crystal & space group & system & functional & remark & result & experiment \\
\hline
Ti$_{5}$Cr$_{2}$Pd$_{21}$ & P$\bar{3}$m1 & - & PBE & - & lattice constant a 5.551 Å; lattice constant c 15.81 Å & - \\
Mg$_{2}$SnGeN$_{4}$ & Pc & -0.75% equibiaxial strain in (100) & PET-MAD-S 1.6+D3(BJ) (machine-learned potential) & - & energy relative to the unstrained cell 1.473 meV/atom; mean in-plane stress, positive in tension -2.418 GPa & - \\
Hf$_{2}$ZrTiN$_{4}$ & P2/m & +2% equibiaxial strain in (100) & PBEsol & - & lattice constant a 5.382 Å; lattice constant b 3.214 Å; lattice constant c 5.560 Å; density 10.16 g/cm³; mean distance to the nearest neighbour 2.230 Å; shortest distance from Zr to its first shell of neighbours 2.270 Å & - \\
B$_{3}$Sb$_{2}$As & Imm2 & +1.5% (001) biaxial strain, out-of-plane dimension fixed & LDA & - & calculated smallest direct gap 1.321 eV & - \\
LiGaTe$_{2}$ & R3m & - & PBEsol & doubtful & density of states within about 0.2 eV of the Fermi level 0.049 states/eV per atom & - \\
HfSnTe4 (hafnium tin telluride) & I-4, tetragonal & -2.4% biaxial strain in the (001) plane & CHGNet 0.3.0 (machine-learned potential) & doubtful: it relaxed to a cell whose proportions differ from the given one's by over 8% & volume 40.9 Å³/atom & - \\
Li$_{6}$ZnO$_{4}$ & P4$_{2}$/nmc & +1.5% equibiaxial strain in (001) & PET-OMAD-S (machine-learned potential) & - & energy relative to the unstrained cell 2.472 meV/atom; mean in-plane stress, positive in tension 2.924 GPa & - \\
K$_{2}$WOF$_{4}$ & Cmcm & - & SCAN & - & calculated band gap 1.08 eV & - \\
NbS$_{2}$Br$_{2}$ & - & isolated sheet & HSE06@PBE & - & calculated band gap 2.56 eV & - \\
PtNi$_{3}$Si$_{4}$ & Cmmm & with the lattice vectors of PtNi$_{3}$Al$_{4}$ & PBEsol & - & calculated band gap 0.00 eV & - \\
AlN & P6$_{3}$/mmc & - & r2SCAN & - & calculated smallest direct gap 2.981 eV & AlN (F-43m): smallest direct gap = 5.93 eV (film, spectroscopic ellipsometry) \\
NaCuBr$_{2}$ & P4/mmm & - & PBE & - & density 4.447 g/cm³; mean distance to the nearest neighbour 2.837 Å; lattice constant a 4.027 Å; lattice constant c 5.674 Å; mean distance from the Br site to its 6 nearest neighbours 2.844 Å & - \\
WMoN & R3m & - & AM05 & - & density of states within about 0.2 eV of the Fermi level 0.539 states/eV per atom; mean Fermi velocity 4.105 10⁵ m/s & - \\
SiGe & Pmma & - & MACE-MPA-0 (machine-learned potential) & - & volume 21.7 Å³/atom & - \\
TiTa$_{2}$NbC$_{4}$ & Cmmm & -1.6% equibiaxial strain in (001) & MACE-MPA-0 (machine-learned potential) & - & energy relative to the unstrained cell 12.29 meV/atom; mean in-plane stress, positive in tension -11.51 GPa & - \\
TlSbO3 & R-3 & on the lattice of BiSbO3 & PBEsol & doubtful & hole mass (harmonic mean over directions) 1.930 m_e & - \\
HfV$_{4}$Si$_{3}$ & I4/mcm & - & PET-OMAD-S (machine-learned potential) & - & volume 13.8 Å³/atom & - \\
ScIn$_{2}$GaN$_{4}$ & Cmmm & [001] axis strained uniaxially by +1.5% & PBE & - & lattice constant a 6.417 Å; lattice constant b 12.85 Å; lattice constant c 4.664 Å; density 6.914 g/cm³; mean distance to the nearest neighbour 2.223 Å; shortest distance from N to its first shell of neighbours 2.142 Å & - \\
Na$_{6}$O$_{2}$BrI & P4/mmm & - & PBE & - & lowest optical phonon at the zone centre (negative if imaginary) 59.93 cm⁻¹ & - \\
Ga$_{2}$AlAs$_{3}$ & Imm2 & [010] axis strained uniaxially by -1.6% & vdW-DF-C09 & - & calculated band gap 0.89 eV & - \\
Al$_{4}$Se$_{3}$S & P3m1 & - & PBE+D3 & - & elastic constant C13 10.26 GPa; elastic constant C33 34.55 GPa; elastic constant C44 8.01 GPa & - \\
Fe & Fm$\bar{3}$m & - & PBEsol & doubtful & bulk modulus 320 GPa & Fe (Im-3m): bulk modulus = 169.8 GPa (293 K, soft) \\
InAlN$_{2}$ & P3m1 & -0.75% equibiaxial strain in (0001) & r2SCAN+rVV10 & - & volume 12.7 Å³/atom & - \\
InBNP & P3m1 & - & PBE+D3 & doubtful & shear modulus (Hill average) 76.00 GPa; Young's modulus (Hill average) 190.8 GPa; elastic constant C11 237.3 GPa; elastic constant C12 67.86 GPa; elastic constant C13 52.43 GPa; elastic constant C33 362.7 GPa & - \\
Sr$_{2}$CdFeO$_{4}$ & I4/mmm & -0.8% equibiaxial strain in (100) & PET-OMat-S (machine-learned potential) & - & volume 14.8 Å³/atom & - \\
ZrAg & R-3m & - & LDA & - & volume 18.7 Å³/atom & ZrAg (P4/nmm): volume = 19.85 Å³/atom (diffraction) \\
MgMnOS & Cm & [100] axis strained uniaxially by +3.6% & PBE & - & volume 14.3 Å³/atom & - \\
BiAlO3 & R-3 & at 4.5 GPa & PBEsol & - & hole mass (harmonic mean over directions) 0.982 m_e & - \\
Ge$_{2}$Al$_{2}$Te$_{5}$ & P$\bar{3}$m1 & +2.4% (0001) biaxial strain, out-of-plane dimension fixed & rev-vdW-DF2 & - & mean distance to the nearest neighbour 2.892 Å; shortest distance from Te to its first shell of neighbours 2.766 Å; longest distance from Te to its first shell of neighbours 3.054 Å & - \\
B$_{6}$N$_{5}$P & Cm & -1% equibiaxial strain in (010) & r2SCAN & - & hole mass (harmonic mean over directions) 0.338 m_e; energy relative to the unstrained cell 3.682 meV/atom; mean in-plane stress, positive in tension -8.828 GPa & - \\
GaInN$_{2}$ & R$\bar{3}$m & - & PBEsol & - & shear modulus (Hill average) 90.99 GPa; Young's modulus (Hill average) 237.0 GPa; elastic constant C11 328.1 GPa; elastic constant C12 169.5 GPa; elastic constant C13 96.85 GPa & - \\
ScCrH$_{2}$ & Pmmm & [001] axis strained uniaxially by +1% & PBEsol & - & volume 10.0 Å³/atom & - \\